DFT results

W2Mo2S5Se3 [Cm], In substituting for Mo (next to 3 S and 3 Se), 1 in 4 / B3LYP (remark: doubtful) / theoretical widest DOS gap near the Fermi level EF: 0.637 eV / theoretical HOMO-LUMO energy gap ΔEHL: 0.637 eV
orthorhombic Cs₂P₂Pt [Cmcm], neutral phosphorus vacancy (V_P), 30-atom simulation cell / PBEsol / theoretical widest DOS gap near the Fermi level EF: 0.217 eV / theoretical HOMO-LUMO energy gap ΔEHL: 0.000 eV
trigonal Ac₂BrH₂P [P3̄m1], selenium replacing bromine (Se_Br), on 1 of 4 sublattice sites / HSE06 / theoretical widest DOS gap near the Fermi level EF: 2.175 eV / theoretical HOMO-LUMO energy gap ΔEHL: 0.000 eV
monoclinic ordered In₀.₄Ga₀.₆P₀.₈As₀.₂ [Cm] / LDA / theoretical widest DOS gap near the Fermi level EF: 0.524 eV / theoretical HOMO-LUMO energy gap ΔEHL: 0.524 eV
orthorhombic barium indium oxide [Pmm2] / SG4 / theoretical widest DOS gap near the Fermi level EF: 0.484 eV / theoretical HOMO-LUMO energy gap ΔEHL: 0.484 eV; vs experiment: Ba2In2O5 (Ima2): optical gap 2.94 eV (at an unstated temperature, by diffuse reflectance spectroscopy, on a polycrystal)
orthorhombic CdGe₂O₇Sn [Imma] / DD-RSH-CAM / theoretical widest DOS gap near the Fermi level EF: 3.798 eV / theoretical HOMO-LUMO energy gap ΔEHL: 3.798 eV
Ag2BiInS4 [Pmn21], Sn substituting for In, 1 in 4 / DD-RSH-CAM (remark: doubtful: the moment doesn't fit the electron count, so bands are partly filled on this k-mesh) / theoretical widest DOS gap near the Fermi level EF: 0.990 eV / theoretical HOMO-LUMO energy gap ΔEHL: 0.000 eV / net spin magnetic moment per cell: 0.750 μ_B / highest spin magnetic moment among all atomic sites: 0.105 μ_B
trigonal ordered Ga₀.₂₅Al₀.₇₅P₀.₅As₀.₅ [P3m1], neutral aluminum-on-phosphorus antisite defect (Al_P) (next to 4 Al), 32-atom simulation cell / HSE06 / theoretical widest DOS gap near the Fermi level EF: 0.731 eV / theoretical HOMO-LUMO energy gap ΔEHL: 0.000 eV
K4AgAuP2 [C2/m], neutral K vacancy, 32-atom cell / r2SCAN / theoretical widest DOS gap near the Fermi level EF: 1.224 eV / theoretical HOMO-LUMO energy gap ΔEHL: 0.000 eV
tetragonal SrTiO3 [I4/mcm], Ba substituting for Ti, 1 in 8 / r2SCANh / theoretical widest DOS gap near the Fermi level EF: 1.759 eV / theoretical HOMO-LUMO energy gap ΔEHL: 0.571 eV / net spin magnetic moment per cell: 2 μ_B / highest spin magnetic moment among all atomic sites: 0.338 μ_B; vs experiment: SrTiO3 (perovskite, I4/mcm): band gap 3.25 eV (single crystal, 8 K, time-gated photoluminescence)
monoclinic Bi₂OSr₄ [P2₁/m], neutral strontium vacancy (V_Sr) (site 3 of 3), 28-atom simulation cell / DD-PBE0 / theoretical widest DOS gap near the Fermi level EF: 0.688 eV / theoretical HOMO-LUMO energy gap ΔEHL: 0.688 eV
rhombohedral ordered Mg₀.₅Zn₀.₅Al₂O₄ [R3m], nitrogen replacing oxygen (N_O) (next to 2 Al, 1 Mg and 1 Zn), on 1 of 16 sublattice sites / PBEsol / theoretical widest DOS gap near the Fermi level EF: 2.050 eV / theoretical HOMO-LUMO energy gap ΔEHL: 0.294 eV